Simulation summary

crystal & space group & case & theory & remark & calculated band gap [eV] & expt. \\
\hline
hexagonal SrCoOSe & P6$_3$mc, hexagonal & - & HSE06 & - & 3.18 & - \\
trigonal InGa$_{35}$N$_{36}$ & P3m1, trigonal & - & r2SCANh & - & 3.01 & - \\
cubic La$_3$Au$_3$Bi$_4$ & I$\bar{4}$3d, cubic & - & HSE06 & - & 0.73 & - \\
Cu2GeTeS2 & Cc & - & r2SCANh & - & 0.53 & - \\
monoclinic LaMo$_5$O$_8$ & P2$_1$/c, monoclinic & - & HSE06 & - & 0.25 & - \\
tetragonal BaAg$_2$O$_2$ & I4$_1$/amd, tetragonal & - & r2SCAN & - & 2.17 & - \\
orthorhombic RbCu$_5$S$_3$ & Pmma, orthorhombic & - & HSE06 & - & 1.11 & - \\
PbAs2O4 & P21/c & - & HSE06 & - & 3.93 & - \\
AgCuHgSnTe4 & I-4 & - & HSE06 & - & 0.32 & - \\
ThOS & P4/nmm & - & DD-RSH-CAM with spin-orbit coupling & - & 2.17 & band gap = 2.22 eV (single crystal, single-crystal optical absorption) \\
wurtzite-derived cadmium germanium nitride & - & - & an optimally tuned hybrid with spin-orbit coupling & - & 2.43 & - \\
monoclinic MnGa$_7$Al$_{24}$N$_{32}$ & Cm, monoclinic & - & r2SCANh & - & 1.37 & - \\
monoclinic Bi$_2$GaO$_5$ & Cc, monoclinic & - & HSE06 & - & 2.50 & - \\
tetragonal LiTb$_2$Pd$_5$ & I4/mmm, tetragonal & - & r2SCAN & 4f levels left out & 0.00 & - \\
monoclinic CuIn$_2$AsTe$_2$ & Cc, monoclinic & - & HSE06 & - & 0.70 & - \\
Cu & Pm-3m & no spin & r2SCAN+rVV10 & - & 0.00 & Cu (Fm-3m): band gap = 0 eV (a metal, no gap) \\
tetragonal HfZn$_2$Sn & P4/mmm, tetragonal & - & r2SCAN+rVV10 & - & 0.00 & - \\
FeCH3PO3·H2O & P21 & - & r2SCAN+rVV10 & - & 1.37 & - \\
orthorhombic MgSnAsP & I2$_1$2$_1$2$_1$, orthorhombic & - & HSE06 & - & 1.72 & - \\
Sc2O3 & R-3 & - & r2SCAN & - & 4.79 & Sc2O3 (Ia-3): band gap = 6.3 eV \\
cubic AcAlO$_3$ & Pm$\bar{3}$m, cubic & - & DD-r2SCANH with spin-orbit coupling & - & 6.53 & - \\
orthorhombic In$_2$AlN$_3$ & Cmc2$_1$, orthorhombic & - & r2SCAN+rVV10 & - & 1.35 & - \\
rhombohedral Y$_3$SbO$_6$ & R$\bar{3}$, rhombohedral & - & HSE06 & - & 3.09 & - \\
Cd5TeS4 & R3m & - & r2SCAN+rVV10 & without spin-orbit coupling & 0.15 & CdS0.8Te0.2 (alloy): optical gap = 2.0 eV (film, direct allowed transition, Tauc plot) \\
CuAu-ordered Ga2SbAs & P-4m2 & - & QSGW & - & 0.95 & GaAs0.5Sb0.5 (alloy, F-43m): band gap = 0.81 eV \\
orthorhombic HfZr$_2$N$_4$ & Pnma, orthorhombic & - & HSE06 & - & 0.66 & - \\
CdAu2SnSeS3 & Cm & - & HSE06 & - & 1.04 & - \\
monoclinic LaBi$_7$Si$_8$O$_{28}$ & C2, monoclinic & - & r2SCANh & - & 3.68 & - \\
olivine-type lithium zinc bromide & - & - & r2SCAN+rVV10 & - & 4.47 & - \\
Ca2LaIr & Cmcm & - & r2SCAN+rVV10 & - & 0.00 & - \\
tetragonal CaTe$_3$ & P$\bar{4}$2$_1$m, tetragonal & - & r2SCAN & - & 0.81 & - \\
KMgAs & P4/nmm & - & G0W0 with spin-orbit coupling & - & 2.34 & - \\